Calculated properties

Compound  Space group  measured  Theory  Result
hexagonal BiBa  P63/mmc  -  MACE-MPA-0 (machine-learned potential)  stiffness matrix element C44 14.75 GPa; Poisson's ratio (Hill) 0.272
tetragonal RuFe6Ge  P4/mmm  -  PET-OMat-S (machine-learned potential)  stiffness matrix element C44 112.3 GPa; Poisson's ratio (Hill) 0.266; longitudinal wave speed cL in a polycrystal 5.012 km/s; transverse acoustic velocity vT in polycrystalline form 2.831 km/s; Debye temperature from elastic constants 409.3 K
Ag2CdSnTe4  I-42m  -  GGA-PBEsol  stiffness matrix element C44 18.73 GPa; Poisson's ratio (Hill) 0.365; longitudinal wave speed cL in a polycrystal 3.207 km/s; transverse acoustic velocity vT in polycrystalline form 1.477 km/s; Debye temperature from elastic constants 154.7 K
face-centered cubic metallic rhodium  -  C44 = 184.1 GPa (single crystal, 300 K), Poisson's ratio = 0.26 (polycrystal, 295 K), longitudinal speed of sound = 6 km/s (polycrystal), transverse speed of sound = 3470 m/s, Debye temperature = 480 K (compiled low-temperature limit)  r²SCAN  stiffness matrix element C44 195.9 GPa; Poisson's ratio (Hill) 0.259; longitudinal wave speed cL in a polycrystal 6.336 km/s; transverse acoustic velocity vT in polycrystalline form 3.612 km/s; Debye temperature from elastic constants 498.7 K